compound  symmetry  experimental value  functional  result
SnTe  R3m  SnTe (Fm-3m): cohesive energy 568 kJ/mol (heats of formation); SnTe (β, cubic, Fm-3m): density 6.445 g/cm³  r²SCAN  density 6.22 g/cm³; energy above competing phases -110 meV/atom; cohesive energy 3.03 eV/atom
Bi2PtCs2  Cmcm  -  GGA-PBE  volume 43 Å³ per atom
LiBO2  P21/c  volume 9.26 Å³/atom (diffraction)  PBEsol, at 300 K with vibrations  volume at 300 K with vibrations by PBEsol 9.61 Å³ per atom
Mn2LiBO6  Fdd2  -  r2SCAN+U  energy of formation -2.0 eV per atom